First-principles data

crystal & space group & system & theory & remark & result & expt. \\
\hline
BiSe & Fm-3m & at 2 GPa & PET-OMat-S (machine-learned potential) & - & volume 28.5 Å³ per atom & BiSe (Fm-3m) at ambient pressure: volume 26.87 Å³/atom (diffraction) \\
iron tin germanide (Fe3SnGe) & R3m & -1.5% biaxial strain in the (0001) plane & PBE & - & lattice constant a 5.106 Å; lattice constant c 19.49 Å; density 8.128 g/cm³; mean distance to the nearest neighbour 2.532 Å; shortest distance from Sn to its first shell of neighbours 2.562 Å; longest distance from Sn to its first shell of neighbours 2.782 Å & - \\
SSb2Te2 & R3m & - & PBE+D3(BJ) & - & elastic constant C13 27.88 GPa; elastic constant C33 50.07 GPa; elastic constant C44 36.39 GPa; Poisson's ratio (Hill average) 0.246 & - \\
lithium niobium sulfide (LiNbS3) & C2/m & at 16 GPa & PBEsol & - & density of states within about 0.2 eV of the Fermi level 0.217 states/eV per atom; enthalpy relative to the R-3c structure -198.6 meV/atom & - \\
RuPtAgAl intermetallic & F-43m & - & PBEsol & - & volume 14.6 Å³ per atom & - \\
cubic BTO & Pm-3m & - & CHGNet 0.3.0 (machine-learned potential) & - & volume 13.2 Å³ per atom & volume 12.86 Å³/atom (diffraction) \\
ordered YNi4Ga0.5Al0.5 & Cmmm & +1% biaxial strain in the (010) plane & PBEsol & - & density of states within about 0.4 eV of the Fermi level 0.670 states/eV per atom; energy relative to the unstrained cell 2.404 meV/atom; mean in-plane stress, positive in tension 2.762 GPa & - \\
cesium gallium vanadium arsenide (Cs4GaVAs4) & I222 & -2.4% biaxial strain in the (010) plane & PBEsol & - & lattice constant a 6.068 Å; lattice constant b 7.970 Å; lattice constant c 14.07 Å; density 4.645 g/cm³; mean distance to the nearest neighbour 2.794 Å; shortest distance from As to its first shell of neighbours 2.372 Å & - \\
ordered Si0.5Ge0.5 & P-6m2 & -0.8% uniaxial strain along [11-20] & PBE & - & lowest optical phonon at the zone centre (negative if imaginary) 51.19 cm⁻¹ & - \\
L10 CuNi & P4/mmm & +4.5% biaxial strain in the (100) plane, other dimensions held & PET-OMAD-S (machine-learned potential) & - & lowest optical phonon at the zone centre (negative if imaginary) 157.8 cm⁻¹ & - \\
Fe5Mn3 intermetallic & Im-3m & - & PBE & - & net magnetic moment 1.72 μB per atom & - \\
bismuth(III) selenide & Pnma & -4.5% biaxial strain in the (010) plane & LDA & - & volume 25.7 Å³ per atom & unstrained Bi2Se3 (Pnma): volume 28.11 Å³/atom (diffraction) \\
ordered W0.5Mo0.5P1.5Sb0.5 & Cm & - & r²SCAN & - & volume 16.4 Å³ per atom & - \\
GaAl2NP2 & I-4m2 & on the lattice of InAl2NP2 & HSE06 & - & calculated smallest direct gap 1.050 eV & - \\
trirutile Li2CrF6 & P42/mnm & - & PBE+U & - & formation energy -2.96 eV per atom & - \\
strontium hafnium tin oxide (Sr2HfSnO6) & P4/mbm & - & r2SCAN+rVV10 & doubtful & hole mass (harmonic mean over directions) 2.232 m_e & - \\
BaB2SnO6 & R-3 & on the lattice of SrB2SnO6 & PBE & - & calculated smallest direct gap 4.374 eV & - \\
AuIn3 intermetallic & P63/mmc & - & PBE+D3(BJ) & - & volume 24.0 Å³ per atom & - \\
potassium trifluorozincate fluoroperovskite & - & -1.6% uniaxial strain along [001] & r²SCAN & - & energy relative to the unstrained cell 1.275 meV/atom; uniaxial stress, positive in tension -1.974 GPa & - \\
cadmium zinc oxide (CdZn2O3) & Imm2 & +1.5% biaxial strain in the (001) plane, other dimensions held & PET-MAD-S 1.6 (machine-learned potential) & without LO-TO splitting & highest zone-center phonon frequency 519 cm⁻¹ & - \\
ordered Ge0.5Sn0.5O2 & Cmmm & on the lattice of HfSnO4 & TPSS & - & calculated band gap 0.00 eV & - \\
zinc-blende cadmium sulphide & - & - & LDA & - & mean electron effective mass 0.12 electron masses & CdS (P63mc): electron mass 0.2 m_e (300 K) \\
lanthanum lutetium oxide & P3m1 & - & PBEsol & without LO-TO splitting & highest zone-center phonon frequency 528 cm⁻¹ & - \\
smithsonite (zinc carbonate) & R-3c & - & PBE & - & calculated band gap 3.56 eV & - \\
ordered Cd0.25Zn0.75S0.5Se0.5 & P3m1 & -1.2% uniaxial strain along [1-100] & SevenNet-0+D3(BJ) (machine-learned potential) & - & energy relative to the unstrained cell 0.556 meV/atom; uniaxial stress, positive in tension -0.666 GPa & - \\
Na2MnSnTe4 & Cm & - & MACE-MPA-0 (machine-learned potential) & - & bulk modulus 26 GPa & - \\
ordered Hf0.5Ti0.5W2 & F-43m & +4.5% shear strain between [001] and [110] & PBE & - & mean distance to the nearest neighbour 2.782 Å; shortest distance from W to its first shell of neighbours 2.625 Å; longest distance from W to its first shell of neighbours 2.713 Å & - \\
ordered Ca0.5Sr0.5SnO3 & Pmm2 & - & MACE-MPA-0 (machine-learned potential) & - & volume 13.8 Å³ per atom & - \\
CsRbCl8 & Pc & - & r²SCAN & - & calculated smallest direct gap 2.721 eV & - \\
YTaO4 & P-4m2 & at 4.5 GPa & PBEsol & - & change in volume -2.236 % & - \\
zirconium tin nitride (Zr5SnN6) & C2/m & on the lattice of Ti5SnN6 & LDA & - & calculated band gap 0.00 eV & - \\
Ag3Br2Cl2Cu & R-3m & at 1 GPa & PET-OMAD-S (machine-learned potential) & - & volume 19.9 Å³ per atom & - \\